- Al5PAs4 (R3m), +1% biaxial strain in the (0001) plane: vdW-DF-cx volume 23.2 Å³/atom
- ScYAl2O6 (R32), at 4.5 GPa: PBEsol volume 9.5 Å³/atom
- Ga2Sb3N4As (Imm2): r2SCAN volume 17.6 Å³/atom
- InGaS2 (P3m1): PBE+D3(BJ) volume 23.9 Å³/atom
- KNbO3 (P4mm): PBE volume 13.7 Å³/atom; vs experiment: volume = 12.98 Å³/atom (diffraction)
- cubic PbHfO3 (Pm-3m): revPBE volume 14.7 Å³/atom; vs experiment: PbHfO3 (Pbam): volume = 14.10 Å³/atom (100 K, diffraction)
- wurtzite ZnS (P63mc): SevenNet-l3i5 (machine-learned potential) volume 20.3 Å³/atom; vs experiment: volume = 19.81 Å³/atom (diffraction)
- sphalerite-type CdSe: r2SCAN volume 29.0 Å³/atom; vs experiment: CdSe (P63mc): volume = 28.05 Å³/atom (diffraction)
- InVP2Cl2 (Pm), -0.5% biaxial strain in the (100) plane: rev-vdW-DF2 volume 20.9 Å³/atom
- TiSi (Cmmm): AM05 volume 14.1 Å³/atom
- Li2InPb (Fm-3m): PET-MAD-S 1.6 (machine-learned potential) volume 20.8 Å³/atom
- t-HfO2, at p = 9 GPa: PET-OMat-S (machine-learned potential) volume 10.7 Å³/atom; vs experiment: HfO2 (P21/c) at ambient pressure: volume = 11.53 Å³/atom (diffraction)
- Ge2InGaSe5 (P3m1): rev-vdW-DF2 volume 23.2 Å³/atom
- cubic antiperovskite Sr3SnO, -1% [110] uniaxial strain: PBE volume 27.6 Å³/atom
- Nowotny–Juza LiZnP, biaxially strained by +1% in the (001) plane: PET-OMAD-S (machine-learned potential) volume 15.4 Å³/atom; vs experiment: unstrained LiZnP (F-43m): volume = 16.08 Å³/atom (diffraction)
- W2CoB2 (Immm), +0.5% [100] uniaxial strain: PBEsol volume 10.1 Å³/atom; vs experiment: unstrained W2CoB2 (Immm): volume = 10.26 Å³/atom (diffraction)